Within vdW-DF2, neutral V_Y (site 2 of 3) in Y5Zr3N8 (R-3m) (32-atom cell, from the pure elements) (remark: doubtful: it includes the strain energy of another functional's geometry) is found to have a ΔEf of 3.56 eV.
Within optB88-vdW, a (100)-oriented surface of K2CuNbS4 (Fddd) (6.9 Å film) (remark: doubtful: it includes the strain energy of another functional's geometry) is found to have an E_surf of 1.12 J/m2.
Within DFT (r2SCAN), a (11-20)-oriented surface of CoNiCu3 (R3m) (3.7 Å film) is found to have a net spin moment of 0.54 μ_B/atom.
Within DFT-PBEsol, ordered Sr3Sn0.5Ge0.5O (Imm2) is found to have a mean Sn–neighbor distance (12 nearest neighbors) of 3.582 Å.
As_Se (site 1 of 3) in Ag3BiSe4 (Pmn21) (1 in 16) was studied in optB86b-vdW, where its density of electronic states g(E) within roughly 0.4 eV on either side of the Fermi level equals 0.592 states/eV per atom.
O_Cl (site 1 of 2) in Rb2VF2Cl4 (C2/m) (1 in 16) was studied in DFT (r2SCAN), where its total spin moment per cell equals 3 Bohr magnetons and its largest atomic spin magnetic moment equals 0.799 Bohr magnetons.
zircon-type LuVO4 (I41/amd) was studied in WC, where its volume per atom equals 12.7 Å³ per atom. Measurements on it find a volume of 12.80 Å³/atom (298 K, diffraction).
Rb_Cs in Cs2MgSnTe4 (I-42m) (1 in 8) was studied in hybrid DFT (HSE06), where its calculated maximum gap around the Fermi energy equals 2.006 eV and its calculated energy of the lowest unoccupied state relative to the highest occupied state equals 2.006 eV.
Within HSE06+D3, Te2O3F2 (P-1) is found to have a calculated E_gap of 4.81 eV.
Within DFT (r2SCAN), HfCu2 (P6/mmm) is found to have a volume per atom of 14.8 Å³ per atom.
Within SCAN, ordered Cs0.5K0.25Rb0.25Mg0.5Cd0.5Sb (Fmm2) is found to have a volume per atom of 35.1 Å³ per atom.
Within rVV10, CrMnSe4 (P2/m) is found to have a formation energy of -0.44 eV/atom.